First-principles data

crystal, space group, functional, remark, result, lab value
tetragonal TiPt8 intermetallic, I4/mmm, DFT (r2SCAN), -, resistivity times mean free path along worst axis 7.99 ×10⁻¹⁶ Ω m², -
triclinic Pu2BrCl8, P-1, r2SCAN+rVV10, -, field gradient Vzz (Br) 48.1 ×10²¹ V/m²; field gradient's asymmetry (Br) 0.75; quadrupole coupling size (Br) 359 MHz; highest NQR line (Br) 196 MHz, -
orthorhombic MgCu2Au intermetallic, Pmmn, DFT (r2SCAN), -, interband ε2 (3 eV) 5.9; interband ε2 (5 eV) 4.0, -
tetragonal Sr2Cu3AuAs4 (strontium copper gold arsenide), P-4m2, DFT (r2SCAN), -, interband ε2 (3 eV) 12; interband ε2 (5 eV) 8.0, -
tetragonal SrRh2GaSn intermetallic, P4/nmm, DFT (r2SCAN), -, density 7.76 g/cm³, -
triclinic KNaCuSi4O10, P-1, DFT (r2SCAN), -, volume 13.4 Å³/atom, volume = 13.42 Å³/atom (diffraction)
CaMgZn2Al, I-4m2, DFT (r2SCAN), -, reflectance (450 nm) 56 %; reflectance (550 nm) 67 %; reflectance (633 nm) 62 %; reflectance (650 nm) 61 %, -
tetragonal KNaMoO2F4, P4/nmm, r2SCAN shifted to the HSE06 gap, -, refractive index at 589 nm (across c) 1.53; refractive index at 589 nm (along c) 2.01, -
tetragonal Hf2Ni3Au intermetallic, P4mm, DFT (r2SCAN), "metallic, and in good metals electrons carry most of the heat", bulk over shear modulus 2.78; longitudinal sound speed 4.36 km/s; transverse sound speed 2.15 km/s; mean sound speed 2.41 km/s; Debye temperature 291 K; minimum lattice thermal conductivity 0.79 W/(m K), -
hexagonal EuLuGe4N7, P6_3mc, DFT (r2SCAN), -, energy of formation -0.69 eV/atom, -
Sc2CoSi3, Cm, DFT (r2SCAN), -, mean Bader charge (Sc) 1.51 e; mean Bader charge (Co) -1.07 e; mean Bader charge (Si) -0.65 e, -
rhombohedral Hf2V3Ni intermetallic, R-3m, DFT (r2SCAN), -, mean Bader charge (Hf) 1.12 e; mean Bader charge (V) -0.20 e; mean Bader charge (Ni) -1.65 e, -
LaAu2Ga2, I4/mmm, DFT (r2SCAN), -, energy of formation -0.73 eV/atom, -
tetragonal BaAgSb (barium silver antimonide), I4_1md, r2SCAN+rVV10, -, hole mass (in the ab plane) 0.44 m_e; hole mass (along c) 1.2 m_e, -
hexagonal Zr6PdGe2 (zirconium palladium germanide), P-62m, DFT (r2SCAN), -, shear modulus 61.4 GPa; Young's modulus 158 GPa; Poisson ratio 0.29; density 7.24 g/cm³; hydrostatic bulk modulus 124 GPa; universal anisotropy index 0.11, -
hexagonal Hf6FeP2 (hafnium iron phosphide), P-62m, DFT (r2SCAN), -, "sizes of spin moments (with spin-orbit coupling, Fe) 1.32 μB", -
orthorhombic Cs4OF2, Pbam, r2SCAN+rVV10, -, electron density of states mass 0.45 m_e; effective density of conduction states at 300 K 7.5e+18 per cm³; distance to the next conduction band 0.53 eV; hole mass 6.1 m_e; hole density of states mass 8.8 m_e; effective density of valence states at 300 K 6.6e+20 per cm³, -
Ag6NiF8, R-3, r2SCAN+U shifted to the HSE06 gap, -, refractive index at 589 nm (across c) 1.91; refractive index at 589 nm (along c) 1.97, -
tetragonal Na2C2 (sodium carbide), I4_1/acd, hybrid DFT (HSE06), -, calculated least direct gap 4.81 eV; calculated band gap with spin-orbit coupling 4.68 eV, -
tetragonal Rh8Ir intermetallic, I4/mmm, DFT (r2SCAN), -, colour CIELAB (L*) 93; colour CIELAB (a*) -1; colour CIELAB (b*) 4; colour CIELAB (C*) 4, -
triclinic CuNiSe2 (copper nickel selenide), P-1, DFT (r2SCAN), "metallic, and in good metals electrons carry most of the heat", bulk over shear modulus 2.19; longitudinal sound speed 3.99 km/s; transverse sound speed 2.12 km/s; mean sound speed 2.37 km/s; Debye temperature 270 K; minimum lattice thermal conductivity 0.67 W/(m K), -
rhombohedral KPmIn2I6 (potassium promethium indium iodide), R3, r2SCAN+rVV10, -, nearest neighbours (Pm–I) 3.08 Å; nearest neighbours (K–I) 3.40 Å; nearest neighbours (In–I) 3.42 Å, -
tetragonal Hf4NbC4 (hafnium niobium carbide), I4/m, DFT (r2SCAN), -, plasma frequency 3.81 eV; rms Fermi velocity 3.99 ×10⁵ m/s; resistivity times mean free path 15.2 ×10⁻¹⁶ Ω m²; lowest plasma frequency 3.33 eV; highest plasma frequency 4.03 eV; resistivity times mean free path along best axis 14.6 ×10⁻¹⁶ Ω m², -
tetragonal Nb6NiPd intermetallic, I4/mmm, DFT (r2SCAN), -, states at the Fermi level per eV per atom of its element (Nb 4d) 1.00; states at the Fermi level per eV per atom of its element (Ni 3d) 0.89; states at the Fermi level per eV per atom of its element (Pd 4d) 0.45, -